Calculated properties

When 1T-ZrS<sub>2</sub> (#164) is calculated with vdW-DF2, the enthalpy of formation is -1.72 eV/atom. Measurements on it find a formation enthalpy of -135.3 kcal/mol (298 K).

We ran r²SCAN on normal spinel MgAl<sub>2</sub>O<sub>4</sub> and found that its longitudinal sound speed is 9.79 km/s, its transverse sound velocity v<sub>t</sub> is 5.47 km/s and its Debye temperature is 844 K. Experiment gives MgAl2O4 (Fd-3m) a longitudinal speed of sound of 9.94 km/s (spinel), a transverse speed of sound of 5.49 km/s (spinel, 298 K, zero-pressure intercept of fit to high-pressure data, sideband fluorescence) and a Debye temperature of 861.4 K (spinel, single crystal, 298 K, from elastic constants, Hill average from single-crystal elastic constants).

When Sr2ZnSn2OS6 (P-421m) is calculated with rVV10, the enthalpy of formation is -1.29 eV/atom.

When cubic BaTiO3 (Pm-3m) is calculated with LAK, the enthalpy of formation is -3.39 eV/atom. In experiments on BaTiO3 (P4mm), the formation enthalpy is -1659.8 kJ/mol, or -3.4405 eV/atom (298 K).

When demicheleite-(Br) (BiSBr) is calculated with MS2, the volume per atom is 28.4 Å³ per atom. In the lab, it shows a volume of 26.00 Å³/atom (diffraction).

When spinel LiTi<sub>2</sub>O<sub>4</sub> (#227) is calculated with revPBE, the cell length a is 8.505 Å. As measured, it has a = 8.405 Å (spinel, 300 K).

When PdPb2 (I4/mcm) is calculated with r2SCAN0, the enthalpy of formation is -0.31 eV/atom.

When CaNb<sub>2</sub>O<sub>6</sub> (#60) (on the r2SCAN structure) is calculated with CAM-B3LYP, the theoretical band gap is 8.58 eV.

We ran SCAN on YbAs (#225) and found that its volume per atom is 23.6 Å³ per atom. Experiment gives it a volume of 23.12 Å³/atom (diffraction).

We ran PET-OMat (a learned potential that was trained on PBE), at its own relaxed structure and not DFT's on zabuyelite (Li<sub>2</sub>CO<sub>3</sub>) and found that its enthalpy of formation is -1.92 eV/atom. Experimentally, it has a formation enthalpy of -1215.9 kJ/mol, or -2.1003 eV/atom (298 K).

We ran r2SCAN+rVV10 on LaOBr (#129) and found that its volume per atom is 21.2 Å³ per atom. Experimentally, LaOBr (P4/nmm) has a volume of 21.31 Å³/atom (diffraction).

We ran an optimally tuned hybrid with spin-orbit coupling on chalcopyrite AgGaS2 (I-42d) (on the r2SCAN structure) and found that its theoretical band gap is 2.62 eV. In the lab, it shows a band gap of 2.7 eV (300 K, thermal gap).

When alpha-alane (AlH<sub>3</sub>) is calculated with revTPSS, the enthalpy of formation is -0.10 eV/atom. Experiment gives it a formation enthalpy of -11.4 kJ/mol (by calorimetry).

When YbIn<sub>3</sub> (#221) is calculated with vdW-DF3-opt2, the enthalpy of formation is -0.39 eV/atom.

When MnAl2O4 spinel (Fd-3m) is calculated with B3LYP (remark: in its own antiferromagnetic order), the magnetic moment per atom is 0.00 μB/atom.

We ran PBE+D3 on CuCrO2 (R-3m) and found that its spin moment at the Cr site is 2.29 μB. Experimentally, it has an ordered moment of 2.8 μB (single crystal, for Cr, 5 K, neutron diffraction).

When Pd(IO<sub>3</sub>)<sub>2</sub> (#61) is calculated with SCAN, the enthalpy of formation is -0.37 eV/atom.

We ran r2SCANh on Th<sub>2</sub>S<sub>3</sub> (#62) and found that its enthalpy of formation is -2.28 eV/atom. In the lab, it shows a formation enthalpy of -258.6 kcal/mol (298 K, solution calorimetry).

We ran PBE0 on pyrite-type SiAs<sub>2</sub> (#205) and found that its enthalpy of formation is 0.05 eV/atom. Experiment gives SiAs2 (Pbam) a formation enthalpy of -11.1 kJ/mol (298 K, direct synthesis drop calorimetry).

We ran AM05 on AsI<sub>3</sub> (#148) (remark: it relaxed far from the starting structure) and found that its enthalpy of formation is -0.19 eV/atom. In the lab, AsI3 (R-3) shows a formation enthalpy of -57 kJ/mol, or -0.148 eV/atom (298 K).

When Ba2YCu3O7 (Pmmm) is calculated with vdW-DF3-opt2, the enthalpy of formation is -2.04 eV/atom. Experimentally, Ba2YCu3O7 (Pmmm) has a formation enthalpy of -2660 kJ/mol (solution calorimetry).

We ran vdW-DF2 on BiCdO2Cl (P21/m) and found that its volume per atom is 21.3 Å³ per atom. As measured, it has a volume of 18.65 Å³/atom (293 K, diffraction).

We ran r2SCAN+rVV10, corrected for spin-orbit coupling on Cs<sub>2</sub>Cd<sub>3</sub>Te<sub>4</sub> (#72) and found that its enthalpy of formation is -0.87 eV/atom.

We ran r2SCAN with its own U and V on alpha-MnS (on the r2SCAN structure) and found that its theoretical band gap is 2.95 eV.

When FeGe(OH)6 (P1) is calculated with r2SCANh, the magnetic moment per atom is 0.14 μB/atom.

When Eu3S4 (I-43d) (on the r2SCAN structure) is calculated with HSE06, the theoretical band gap is 0.00 eV. Measurements on Eu3S4 (I-43d) find an optical gap of 1.7 eV (Th3P4 type, optical absorption edge).

We ran revPBE+D3 on Gd<sub>5</sub>Si<sub>3</sub> (#193) and found that its spin moment at the Gd site is 7.17 μB.

We ran LAK on Zn<sub>3</sub>In<sub>2</sub>S<sub>6</sub> (#156) and found that its cell length a is 3.930 Å and its unit cell dimension c is 18.433 Å. When it is measured, a = 3.87, c = 18.9 Å (X-ray diffraction).

When FeOCl (#59) is calculated with r2SCAN+rVV10, the cohesive energy E<sub>coh</sub> is 4.50 eV/atom.

We ran revPBE on FeB-type LaSi (Pnma) and found that its magnetic moment per atom is 0.00 μB/atom.

We ran PBE+D3 on Zr<sub>2</sub>Ag (#139) and found that its cell length a is 3.204 Å and its unit cell dimension c is 12.045 Å. Experiment gives Zr2Ag (I4/mmm) a = 3.246, c = 12.004 Å (MoSi2 type).

When tetragonal CeC<sub>2</sub> is calculated with PET-OMATPES (a learned potential that was trained on r2SCAN), at its own relaxed structure and not DFT's, the enthalpy of formation is -0.32 eV/atom. In the lab, it shows a formation enthalpy of -97.1 kJ/mol (tetragonal, 298 K).